Simulation summary

r²SCAN+D3(BJ) run on Bi2Se2ICl in Pmn2_1, no. 31 finished: calculated minimum vertical band gap = 1.978 eV
PBE0@PBE run on Na2In2S3 in C2/m, +1.6% biaxial strain in the (010) plane finished: calculated minimum vertical band gap = 2.760 eV
LDA run on WMoSSe3 in P3m1, no. 156 finished: calculated minimum vertical band gap = 1.048 eV
PBE0@PBE run on gallium(II) sulfide (GaS), free-standing 2D crystal, strained +4.5% along both in-plane axes finished: calculated minimum vertical band gap = 3.039 eV
r²SCAN run on MgCu2Te2 in P-4m2 finished: calculated minimum vertical band gap = 0.178 eV
PBE+D3(BJ) run on 10H-silicon carbide in P3m1, no. 156 finished: calculated minimum vertical band gap = 3.122 eV [measured: SiC (3C, F-43m): smallest direct gap 6.0 eV (298 K)]
PBE0@PBE run on B6Sb in R-3m finished: calculated minimum vertical band gap = 3.836 eV
PBE0@PBE run on SnPtS3Se, free-standing 2D crystal, +6% uniaxial strain along the shortest lattice vector finished: calculated minimum vertical band gap = 2.962 eV
PBE0 run on SrPbTi2O6 in I4mm, no. 107 finished: calculated minimum vertical band gap = 4.345 eV
GW (G0W0 from PBE) run on KBe2BO3F2 in R32, no. 155, at p = 20 GPa finished: calculated minimum vertical band gap = 12.11 eV [measured: KBe2BO3F2 (R32) at ambient pressure: optical gap 8.45 eV (UV absorption edge)]
r²SCAN run on TiWO5 in Pmn2_1, no. 31 finished: calculated minimum vertical band gap = 2.142 eV
rev-vdW-DF2 run on YLuCl6 in C2 (remark: doubtful: the cell may not be fully relaxed) finished: calculated minimum vertical band gap = 4.508 eV
WC run on BiGaO3 in R3c, no. 161 finished: calculated minimum vertical band gap = 3.214 eV
HSE06@PBE run on Sb2STe2 in Cm, no. 8 finished: calculated minimum vertical band gap = 0.564 eV
PBEsol run on cubic strontium titanate in Pm-3m, no. 221, under biaxial strain of -3% in the (111) plane finished: calculated minimum vertical band gap = 2.006 eV [measured: unstrained SrTiO3 (perovskite, Pm-3m): smallest direct gap 3.75 eV (ellipsometry)]
optB88-vdW run on wurtzite CdTe in P63mc finished: calculated minimum vertical band gap = 0.474 eV [measured: CdTe (P63mc): band gap 1.47 eV (film, UV-Vis absorption)]